{"formula": "alpha-VNaO3", "xc": "r2SCAN+D3", "volume [Å³/atom]": 13, "experiment": "VNaO3 (Cc): volume = 13.74 Å³/atom (diffraction)"}